Calculated properties

Crystal & Space group & System & Functional & Calculated band gap [eV] & measured \\
\hline
Al8AsP3Sb4 & R3m & at 1.5 GPa & PBE0@PBE & 1.7 & - \\
AuFeGa2 & P4/mmm & - & PBEsol & 0.0 & - \\
C4MoNbW2 & Pmm2 & - & WC & 0.0 & - \\
rock-salt lithium hydride & - & -1.2% biaxial strain in the (111) plane & GW (G0W0 from PBE) & 4.8 & - \\
Cl3K2Na & P-3m1 & P-3m1 order with 17% unlike pairs & r2SCAN & 5.5 & - \\
14H-silicon carbide & P3m1 & +1.6% uniaxial strain along [1-100], other dimensions held & GFN1-xTB (tight binding) & 2.1 & unstrained SiC (6H): band gap 3.0 eV (indirect, approximate) \\
BaSrTi2O6 & R3m & - & PBEsol & 2.1 & Ba0.5Sr0.5TiO3 (alloy, Pm-3m): optical gap 3.96 eV (film) \\
vacancy-ordered double perovskite cesium hexachloroplumbate(IV) & - & +2.25% uniaxial strain along [111] & HSE06@PBE & 2.6 & - \\
Be4SSe3 & P-43m & - & PBEsol & 2.4 & - \\
Cu6STe5 & Pmm2 & +1.5% biaxial strain in the (001) plane & LDA & 0.0 & - \\
Al2PSb & R3m & - & PBE & 0.4 & - \\
KNi2O4Rb3 & Amm2 & - & PBE & 1.0 & - \\
Ta2Ru3Co3 & Pmmm & +4.5% shear strain between [010] and [100] & r²SCAN+rVV10 & 0.0 & - \\
MoCo & P4/mmm & - & PBEsol & 0.0 & - \\
cubic perovskite lead metastannate & Pm-3m & - & GW (G0W0 from PBEsol) & 2.1 & PbSnO3 (Fd-3m): band gap 2.8 eV (powder, UV-vis diffuse reflectance) \\
HfZrN2 & P4/mmm & +2% uniaxial strain along [100], other dimensions held & rev-vdW-DF2 & 0.0 & - \\